Crystal  Space group  Case  Theory  Average volume per atom [Å^3/atom]  measured
monoclinic Nb2CN  C2/m  +1.5% uniaxial strain parallel to [100]  GGA-PBE  11  -
trigonal CaMg2Bi2  P-3m1  -  r²SCAN+D4  30  volume = 29.57 Å³/atom (173 K, diffraction)
trigonal YAl2N3  P-3m1  -  r²SCAN+rVV10  10  -
orthorhombic Ni2AuIn3  Cccm  under 7.5 GPa pressure  GGA-PBE  18  -